Cd3ZnO4 (P-43m) (-1% biaxial strain in the (111) plane) was studied in GGA-PBE, where its volume equals 15.6 Å³/atom. SnC3 (P-4m2) was studied in GW (G₀W₀@PBE), where its calculated band gap equals 0.69 eV. Within HSE06@PBE, a sheet of Sn2SSe (+3.2% uniaxial strain in its plane, at right angles to a shortest lattice vector, other dimensions held) is found to have a calculated smallest direct gap of 1.658 eV. BiLiTe2 (R-3m) was studied in SevenNet-0 (machine-learned potential), where its bulk modulus equals 32 GPa. BiCuH4 (Cmmm) was studied in GGA-PBE, where its volume equals 11.6 Å³/atom. Within GGA-PBE, La2Ti2O7 (Cmc21) (-2.25% biaxial strain in the (001) plane) is found to have a lattice constant a of 3.815 Å, a lattice constant b of 25.25 Å, a lattice constant c of 5.874 Å, a density of 5.699 g/cm³, a mean distance to the nearest neighbour of 1.965 Å and a shortest distance from La to its first shell of neighbours of 2.376 Å. In the lab, unstrained La2Ti2O7 (P21) shows a density of 5.6 g/cm³. Mg2AsCl (R3m) was studied in PET-OMat-S+D3(BJ) (machine-learned potential), where its elastic constant C44 equals 10.98 GPa and its Poisson's ratio (Hill average) equals 0.364. BN (P63/mmc) (-0.5% biaxial strain in the (0001) plane) was studied in rVV10, where its lattice constant a equals 2.503 Å, its density equals 2.272 g/cm³, its mean distance to the nearest neighbour equals 1.445 Å, its shortest distance from B to its first shell of neighbours equals 1.445 Å, its longest distance from B to its first shell of neighbours equals 1.445 Å and its strain normal to the (0001) plane equals -0.083 %. Experiment gives unstrained BN (hexagonal layered (h-BN), P63/mmc) a = 2.504, c = 6.658 Å (powder, 300 K, x-ray diffraction). Experiment gives unstrained BN (layered, graphite-like, P63/mmc) a density of 2.25 g/cm³. In2Mg2O5 (P63/mmc) was studied in MACE-MPA-0 (machine-learned potential), where its elastic constant C44 equals 45.80 GPa, its Poisson's ratio (Hill average) equals 0.346, its longitudinal speed of sound in a polycrystal equals 6.013 km/s, its transverse speed of sound in a polycrystal equals 2.914 km/s and its elastic Debye temperature equals 410.4 K. Within GGA-PBEsol, SnK2GeCl6 (P4/mmm) (at 6 GPa) is found to have a volume of 25.9 Å³/atom. MgZnO2 (Pm) (+1% biaxial strain in the (010) plane) was studied in HSE06@PBE, where its calculated band gap equals 3.48 eV. Measurements on Mg0.5Zn0.5O (alloy) find a band gap of 4.5 eV (film). A sheet of InBCO was studied in GLLB-SC, where its electron effective mass equals 0.62 m_e. InLaSb (I41md) (at 2 GPa) was studied in r²SCAN, where its density of states within about 0.2 eV of the Fermi level equals 0.345 states/eV per atom. SnAlPr (I41md) was studied in rSCAN, where its magnetic moment equals 0.82 μB/atom. Within RPBE, Li3Ge (Fm-3m) (on the lattice of In3Ge) (remark: doubtful) is found to have a density of states within about 0.2 eV of the Fermi level of 0.569 states/eV per atom. proustite (Ag3AsS3) (-3.6% biaxial strain in the (0001) plane) was studied in TPSS, where its calculated band gap equals 0.94 eV. As measured, unstrained Ag3AsS3 (R3c) has a band gap of 2.0 eV (approximate). ZrHfO4 (Pc) was studied in GGA-PBEsol (remark: doubtful), where its shortest distance from Hf to its first shell of neighbours equals 2.054 Å. Within rSCAN, NbIr2TiO8 (Cmmm) (at 12 GPa) is found to have a density of states within about 0.4 eV of the Fermi level of 0.263 states/eV per atom. Within optB88-vdW, Zn4TeSe3 (R3m) is found to have a calculated smallest direct gap of 0.439 eV. Within HSE06@PBE, chalcopyrite AlAgSe2 (I-42d) (at 3 GPa) is found to have a calculated smallest direct gap of 2.270 eV. Measurements on AlAgSe2 (I-42d) at ambient pressure find a band gap of 2.55 eV. Within DFT-LDA, zinc blende ZnS (-2.4% biaxial strain in the (001) plane) is found to have a volume of 18.3 Å³/atom. In experiments on unstrained ZnS (F-43m), the volume is 20.51 Å³/atom (diffraction). Cu2CsBr3 (Cmcm) (+1% uniaxial strain along [010], other dimensions held) was studied in r²SCAN, where its mean distance to the nearest neighbour equals 2.673 Å, its shortest distance from Cs to its first shell of neighbours equals 3.682 Å and its longest distance from Cs to its first shell of neighbours equals 3.860 Å. Within PW91, AlGaIn2O6 (P-6m2) (+3% shear strain between [0001] and [11-20]) is found to have an energy relative to the unstrained cell of 3.146 meV/atom and a shear stress of 2.848 GPa. CuScW2O8 (P2) was studied in GGA-PBE, where its formation energy equals -2.20 eV/atom.